Calculated properties

crystal, space group, system, functional, remark, CBM depth below vacuum [eV], experiment
WSeTe, -, "v_{Se}× in a sheet, 36 atoms per supercell", GGA-PBEsol, doubtful, 4.2, -
orthorhombic InB2P3, Imm2, "(100) facet, d_slab = 3.4 Å", LDA, -, 4.0, -
rhombohedral PbZnSe2, R3m, "free-standing 2D crystal, 2-layer stack", MS2, -, 4.6, -
rhombohedral AlGaO3, R3c, "(11-20) facet, d_slab = 9.8 Å", PBEsol+D3(BJ), -, 4.9, -
cubic TiPtSi, F-43m, "(110) facet, d_slab = 10.4 Å", GGA-PBE, -, 4.0, -
ZnO, -, "(10-10) film, about 11 Å thick, with Mg for the outermost Zn", GGA-PBEsol, -, 4.0, -
trigonal zinc germanium nitride, P3m1, "(11-20) facet, d_slab = 4.8 Å", GGA-PBE, -, 5.2, -
CuPt-ordered InAlP2, R3m, "(11-20) surface, 8.1 Å film", r²SCAN, -, 4.0, -
cubic germanium diselenide, Pa-3, "(110) facet, d_slab = 9.6 Å", r²SCAN, -, 4.0, -
rhombohedral In2SeS, R3m, "free-standing 2D crystal, 4-layer stack", PBE+D3(BJ), doubtful, 5.2, -
monoclinic lithium metaborate, -, "(010) facet, d_slab = 10.9 Å", GGA-PBEsol, -, 1.1, -
trigonal Hg2SSe, P3m1, "(11-20) facet, d_slab = 6.5 Å", PBE+D4, -, 4.5, -
barium chloride, -, "(001)-cut slab, with a thickness of about 9 Å", r2SCAN+D4, -, 1.2, -
rutile HfO2, P42/mnm, "(001) surface, 6.4 Å film", r²SCAN, -, 1.8, HfO2 (phase not stated): electron affinity = 2.5 eV
aluminum arsenide, -, "(110)-cut slab, with a thickness of about 12 Å", r²SCAN, -, 4.2, -
orthorhombic Si3Ge2Sn, Imm2, "(100) facet, 4.0 Å thick hydrogen-passivated film", GGA-PBEsol, -, 3.3, -
α-germanium selenide, Pnma, "free-standing 2D crystal, 3-layer stack", rev-vdW-DF2, -, 3.8, GeSe (Pnma): electron affinity = 4.27 eV (ionisation energy less the band gap)
orthorhombic Ba6SiGeI4, Fdd2, "(010) facet, d_slab = 3.6 Å", HSE06@PBE, -, 1.8, -
hexagonal Na3I2Br, P-6m2, "(11-20) facet, d_slab = 6.5 Å", HSE, -, 2.1, -
trigonal Cd2MgS3, P3m1, "(11-20) facet, d_slab = 6.1 Å", TPSS, -, 3.6, -
antimony selenide, -, "v_{Se}× (3-fold site) in a sheet, 35 atoms per supercell", revPBE+D3(BJ), -, 4.4, -
tetragonal RhTaO4, I41md, "(110) facet, d_slab = 7.1 Å", GGA-PBEsol, -, 6.3, -
monoclinic WMoS4, C2/m, "free-standing 2D crystal, 1L", HSE, -, 3.8, -
orthorhombic CsYHgSe3, Cmcm, "(110) facet, d_slab = 4.1 Å", GGA-PBEsol, -, 3.1, -
rhombohedral GaAlNP, R3m, "(11-20) facet, d_slab = 7.1 Å", GGA-PBE, -, 4.4, -
2H-cadmium iodide, -, "free-standing 2D crystal, 3-layer stack", HSE06@PBE, -, 3.6, -
6H-zinc sulfide, -, "(10-10) facet, d_slab = 4.4 Å", HSE06@PBE, -, 3.9, "ZnS (cubic, F-43m): electron affinity = 3.9 eV (298 K)"
orthorhombic Li2AgSb, Cmcm, "(100) facet, d_slab = 8.1 Å", revPBE+D3(BJ), -, 2.8, -
ZnSiN2, P3m1, "(11-20) surface, 4.6 Å film", revPBE+D3(BJ), -, 4.3, -
Bi3SbTe6, -, free-standing 2D crystal, GGA-PBE, -, 4.5, -
rhombohedral SrCa3O4, R-3m, "(11-20) facet, d_slab = 5.2 Å", GGA-PBE, -, 1.7, -
wurtzite boron nitride, -, "(11-20) facet, d_slab = 6.4 Å", HSE06@PBE, -, 2.3, "BN (cubic, F-43m): electron affinity = -0.3 eV"